| Compound | Symmetry | Functional | Remark | Bulk modulus K [GPa] | measured |
|---|---|---|---|---|---|
| Sn2Ge2SeTe3 | Cm | PET-OMat-S (machine-learned potential) | - | 29 | - |
| MoW2TaS8 | P3m1 | GFN1-xTB (tight binding) | - | 60 | - |
| tetramanganese nitride (Mn4N) | Pm-3m | PBEsol | doubtful | 255 | - |
| Sc2GeTiO7 | Cm | MACE-MPA-0 (machine-learned potential) | - | 137 | - |
| HgCdSSe | P3m1 | PBEsol+D3 | - | 72 | - |
| ordered NiGe0.25Si0.75 | R3 | SevenNet-l3i5 (machine-learned potential) | - | 163 | - |
| B2 CoHf | Pm-3m | LDA | not the ground state | 194 | - |
| NbScLu2 | Pmm2 | PET-OMat-S (machine-learned potential) | - | 64 | - |
| Mo2W2ZrHf | Imm2 | PET-OMAD-S (machine-learned potential) | - | 197 | - |
| GaV3Nb3Ge | R3 | PET-OMAD-S (machine-learned potential) | - | 157 | - |
| rock salt hafnium(III) nitride | - | PBE | - | 272 | bulk modulus 260 GPa |
| calcium tellurate (CaTeO4) | Cmcm | PBEsol | - | 49 | - |
| Al2BiLaO6 | R3 | PET-OMat-S (machine-learned potential) | - | 156 | - |
| Bi4TaGaCd2 | Pmm2 | r2SCAN | - | 40 | - |
| GeSi2 | I-4m2 | r2SCAN | - | 88 | - |
| Sn2PbBaO6 | Amm2 | MACE-MPA-0 (machine-learned potential) | - | 116 | - |
| YVO3 | Pm-3m | PBEsol | - | 221 | - |
| W3Hf3Sb2 | R32 | PET-MAD-S 1.6 (machine-learned potential) | - | 172 | - |
| theophrastite (H2NiO2) | - | rVV10 | - | 67 | bulk modulus 88 GPa |
| MnCdGeO4 | Imma | MACE-MPA-0 (machine-learned potential) | - | 130 | - |
| TiZrSr2O6 | P4/mmm | PBE | - | 160 | - |
| PdHf2 | I4/mmm | PBEsol | - | 150 | - |
| ordered CdSe0.2Te0.8 | I4/mmm | PBEsol | - | 58 | - |
| Pb3Pd5 | Pbam | PET-OMat-S (machine-learned potential) | - | 73 | - |